At the r²SCAN+D3(BJ) level, Br5 Cs2 F1 Re1 in I4mm (remark: not the ground state) shows a volume of 33 Å³/atom. According to r²SCAN+rVV10, S3 Sn2 Te5 W2 in P1 has a volume of 27 Å³/atom. According to DFT (PBEsol), Ni2 Pt2 Rh3 in Cmcm has a volume of 13 Å³/atom. According to DFT (LDA), Ag2BrCl3 in Pm has a volume of 23 Å³/atom. According to r²SCAN+SOC, Cu1 Te2 Ti6 in P6̄2m has a volume of 18 Å³/atom. At the hybrid DFT (HSE06) level, Mg1 Pt1 Rh1 Ti1 in P4̄2m shows a volume of 15 Å³/atom. At the DFT (r2SCAN) level, C5 Hf4 Zr1 in I4/m shows a volume of 13 Å³/atom. At the hybrid DFT (HSE06) level, Ge1 Si2 in Pmna shows a volume of 21 Å³/atom. At the DFT (PBEsol) level, Ca5 Pb3 in P6₃/mcm shows a volume of 32 Å³/atom. According to DFT (PBEsol), La2 Mg2 N2 O1 S1 in Pm has a volume of 18 Å³/atom. According to DFT (r2SCAN), Al1 Au3 Pd1 in C2/m has a volume of 16 Å³/atom. According to DFT (PBEsol), stannite Cu2HgGeS4 in I-42m has a volume of 19 Å³/atom. As measured, it has a volume of 19.84 Å³/atom (diffraction). At the hybrid DFT (HSE06) level, Cr1 Mo3 Nb2 in R3̄m shows a volume of 16 Å³/atom. According to mBEEF, Fe2TeSeS2 in Pm has a volume of 16 Å³/atom. According to PET-OMat-S (machine-learned potential), Au1 Bi2 Mg6 in P6̄2m has a volume of 24 Å³/atom. According to DFT (PBEsol), palladium diselenide in Pa3̄ has a volume of 19 Å³/atom. As measured, PdSe2 (Pbca) has a volume of 21.20 Å³/atom (diffraction). At the MACE-MPA-0 (machine-learned potential) level, Ag5 Au3 in Pmm2 shows a volume of 18 Å³/atom. At the DFT (PBEsol) level, Cs1 F2 Tl1 in C2/m shows a volume of 24 Å³/atom. According to DFT (r2SCAN), Fe1 P1 Ti1 in P6̄2m has a volume of 12 Å³/atom. According to r²SCAN+rVV10, C2 Fe5 V1 in P2₁ (remark: doubtful) has a volume of 10 Å³/atom. According to DFT (PBEsol), VSiGe in P3112 has a volume of 13 Å³/atom. According to hybrid DFT (HSE06), Ni2 Pd4 Pt3 in Fmm2 (remark: doubtful) has a volume of 14 Å³/atom. According to DFT (r2SCAN), YPt2GaSi in P4/nmm has a volume of 18 Å³/atom. According to hybrid DFT (HSE06), Ag2 As1 K2 P1 Rb2 in Pm has a volume of 31 Å³/atom.